Crystal  Symmetry  Case  Theory  Remark  Result  measured
Zr2CuS4  I41/amd  neutral S vacancy, 28-atom cell, from the pure elements  r2SCAN  -  formation energy E_f 4.59 eV  -
MoScO2  R-3m  (10-10)-oriented surface, 8.7 Å film  PBEsol  doubtful: the cells may differ in a second way, such as a distortion that only some of them made, so their differences needn't come from the stated change  surface energy γ 0.78 J/m^2  -
β-Co  -  (111)-oriented surface, 6.0 Å film  MEAM (force field)  -  surface energy γ 2.09 J/m^2  Co (Fm-3m): mean surface energy = 1.95 J/m² (solid at melting point)
CdZn3Te4  P1  -  r2SCAN  -  length of lattice vector a 4.390 Å; length of lattice vector b 7.623 Å; c 7.636 Å  -
ZnAg2SiSe2Te2  Fmm2  -  PET-OMAD-S (machine-learned potential)  -  B0 53 GPa  -
TaCaNO2  I4/mcm  -  PBEsol  -  theoretical minimum direct band gap 1.296 eV  TaCaNO2 (orthorhombic perovskite, Pnma): band gap = 2.47 eV (powder, UV-vis diffuse reflectance)
Sc4Te3SeCl4  Fmm2  -  HSE06+D3  -  V/N 28.2 Å³/atom  -
CuIr7  Fm-3m  gold incorporated on the copper sublattice, 1 in 4  PET-MAD-S 1.6 (machine-learned potential)  -  energy of substitution 0.97 eV  -